Computed values

1. half-Heusler ScNiSb: GGA-PBEsol volume 18.3 Å³ per atom
2. Zn4SO3 in P-43m: LDA volume 13.1 Å³ per atom
3. D022-TiGa3 in I4/mmm, +1% biaxial strain in the (001) plane: LDA density of states within about 0.2 eV of the Fermi level 0.385 states/eV per atom, mean Fermi velocity 5.208 10⁵ m/s, energy relative to the unstrained cell 2.841 meV/atom, mean in-plane stress, positive in tension 2.740 GPa
4. rock-salt BaS in Fm-3m, -2.4% biaxial strain in the (110) plane: PBE+D3 lowest optical phonon at the zone centre (negative if imaginary) 137.8 cm⁻¹, mean electronic relative permittivity 4.890, long-wavelength refractive index (mean over directions) 2.211 [measured: unstrained BaS (Fm-3m): refractive index = 2.155 (at 589 nm, 298 K); unstrained BaS (rock-salt, Fm-3m): electronic permittivity = 4.64]
5. hexagonal nickel antimonide, pressure: 10 GPa: GGA-PBEsol (remark: doubtful) mean Fermi velocity 6.677 10⁵ m/s
6. Nowotny–Juza lithium zinc nitride, (111)-plane biaxial strain: +3%, cell clamped out of plane: GGA-PBEsol mean distance to the nearest neighbour 2.102 Å, shortest distance from Zn to its first shell of neighbours 2.105 Å, longest distance from Zn to its first shell of neighbours 2.160 Å
7. palladium silicide in Fm-3m: PET-OMAD-S (machine-learned potential) energy of formation -0.70 eV per atom [measured: Pd2Si (P-62m): formation enthalpy = -240.2 kJ/mol]
8. lanthanum chloride in Fm-3m: GGA-PBEsol energy of formation -2.18 eV per atom [measured: LaCl3 (P63/m): formation enthalpy = -255.91 kcal/mol (298 K, solution calorimetry)]
9. zinc-blende indium phosphide: GGA-PBEsol shear modulus (Hill average) 32.03 GPa, Young's modulus (Hill average) 82.81 GPa, elastic constant C11 94.39 GPa, elastic constant C12 52.67 GPa, elastic constant C44 42.70 GPa [measured: shear modulus = 34.3 GPa (isotropic average of measured elastic constants), Young's modulus = 89 GPa, C11 = 102.2 GPa (single crystal, 298 K), C12 = 57.3 GPa (zinc-blende, single crystal, 298 K, average of three measurements, ultrasound velocity), C44 = 45.6 GPa]
10. hexagonal zinc telluride in P6_3mc, pressure: 3 GPa: GGA-PBEsol elastic Debye temperature 221.3 K [measured: ZnTe (F-43m) at ambient pressure: Debye temperature = 223.2 K (0 K value from elastic constants)]
11. BaGa2H2 in P-3m1: MACE-MPA-0 (machine-learned potential) energy of formation -0.48 eV per atom
12. wurtzite zinc sulfide, (0001)-plane biaxial strain: +2.25%, cell clamped out of plane: PET-OMat-S (machine-learned potential) energy relative to the unstrained cell 10.31 meV/atom, mean in-plane stress, positive in tension 3.333 GPa